Calculated properties

compound & symmetry & case & functional & remark & result & measured \\
\hline
Al4CoPr2Si2 & No. 139 & compare: mixture & RPBE against the same mixture relaxed again & - & RPBE reaction energy for formation from the competing phases 22 meV atom⁻¹ & - \\
YGa7(BF4)8 & I-42m & - & DFT-HSE06 & - & calculated smallest valence-to-conduction band separation at the same k-point 1.56 eV; calculated E$_{g}$ (with SOC) 1.54 eV & - \\
TaCr$_{3}$Cu$_{2}$S$_{8}$ & No. 166 & - & DFT-r2SCAN & - & enthalpy of formation -0.98 eV atom⁻¹ & - \\
Zn$_{2}$RhCe & No. 63 & (112) surface & DFT-r2SCAN & - & work function 3.50 eV & - \\
Hf$_{8}$Cr$_{8}$PbAg$_{7}$S$_{32}$ & No. 42 & - & DFT-r2SCAN & the magnetic order is undecided & maximum local moment m$_{max}$ 2.89 μB; μ_0M_s 0.25 T; absolute value of the spin polarization at E$_{F}$ 75 %; energy gain of the FM state over the most stable alternative spin configuration 2 meV per magnetic atom & - \\
RuV$_{3}$Zr$_{2}$ & No. 194 & (11-20) surface & DFT-r2SCAN & - & surface energy σ 2.39 J/m^2 & - \\
Y4SiS3 & I4/mmm & (100) surface & r2SCAN+rVV10 & - & surface energy σ 0.89 J/m^2 & - \\
BaAg5In & I-4m2 & - & DFT-r2SCAN & - & enthalpy of formation -0.19 eV atom⁻¹ & - \\
Al$_{6}$C$_{3}$N$_{2}$ & No. 166 & - & DFT-HSE06 & - & calculated smallest valence-to-conduction band separation at the same k-point 3.26 eV & - \\
Bi$_{2}$BaO$_{6}$ & No. 162 & - & DFT-r2SCAN & - & enthalpy of formation -1.49 eV atom⁻¹ & - \\
Sn$_{3}$Ni$_{8}$Mn$_{5}$ & No. 221 & - & DFT-r2SCAN & - & volume per atom 13.4 A^3/atom & - \\
VTaO$_{4}$ & No. 109 & neutral oxygen vacancy ($\mathrm{Vac_{O}}$) & DFT-r2SCAN & - & total magnetic moment difference (cell with one vacancy minus perfect cell) 2 μB & - \\
Ba2ZnN2 & I4/mmm & - & r2SCAN+rVV10 & - & magnetic moment 0.00 μ_B/atom & - \\
ZnSiAsP & No. 24 & - & r2SCAN+rVV10 & - & electron effective mass m* 0.40 m_0 & - \\
CdLu$_{2}$Se$_{4}$ & No. 227 & - & DD-r2SCANH with spin-orbit coupling & - & calculated VBM–CBM gap 1.75 eV & - \\
AgOsPr$_{4}$ & No. 216 & - & r2SCAN+rVV10 & - & mass density 8.45 g/cm3; decomposition energy ΔE$_{d}$ (compound minus competing phases) 0 meV atom⁻¹; DOS at E$_{F}$ 0.96 per eV per atom & - \\
UCoGe & Pnma & - & DFT-r2SCAN & the magnetic order is undecided & magnetic moment 0.38 μ_B/atom & saturation moment per atom 0.01 μB (orthorhombic TiNiSi-type) \\
CdAg$_{2}$GeSeS$_{3}$ & No. 8 & - & DFT-HSE06 & - & magnetic moment 0.00 μ_B/atom & - \\
Pt$_{7}$TiCa$_{2}$As$_{2}$P & No. 119 & - & DFT-r2SCAN & - & enthalpy of formation -0.97 eV atom⁻¹ & - \\
HfZnN$_{2}$ & No. 33 & - & DFT-r2SCAN & - & enthalpy of formation -1.12 eV atom⁻¹ & - \\
RhMgSc$_{4}$ & No. 216 & (100) surface & DFT-r2SCAN & - & surface energy σ 1.28 J/m^2 & - \\
CdInAsS & Pca21 & - & r2SCAN+rVV10 & - & volume per atom 26.6 A^3/atom & - \\
ordered V$_{5}$Ge$_{1.5}$Si$_{1.5}$ & No. 42 & (113) surface & DFT-r2SCAN & - & surface energy σ 2.12 J/m^2 & - \\
InBiSrBaO$_{6}$ & No. 216 & (210) surface & DFT-r2SCAN & perhaps lowered by a distortion & surface energy σ 1.17 J/m^2 & - \\
ZrCs$_{4}$Te$_{4}$ & No. 137 & - & r2SCAN+rVV10 & - & enthalpy of formation -1.28 eV atom⁻¹ & - \\
GaHf$_{4}$C$_{2}$ & No. 166 & - & DFT-r2SCAN & - & volume per atom 16.3 A^3/atom & - \\
NaTi2SbO6 & P4mm & - & DFT-r2SCAN & - & mass density 4.38 g/cm3; decomposition energy ΔE$_{d}$ (compound minus competing phases) 43 meV atom⁻¹; E$_{coh}$ 5.63 eV atom⁻¹ & - \\
thorium digermanide & No. 65 & (130) surface & DFT-r2SCAN & - & surface energy σ 1.02 J/m^2 & - \\
Os35RuTb18Si36 & No. 5 & - & DFT-r2SCAN & - & enthalpy of formation -0.80 eV atom⁻¹ & - \\
Ni$_{8}$YCa$_{3}$ & No. 160 & - & DFT (LDA) & - & magnetic moment 0.00 μ_B/atom & - \\
eta-Hf$_{3}$N$_{2}$ & No. 166 & - & DFT-PBEsol & - & K$_{0}$ 222 GPa & - \\
cesium magnesium bromide & No. 194 & - & DFT-HSE06 & - & calculated smallest valence-to-conduction band separation at the same k-point 5.47 eV & - \\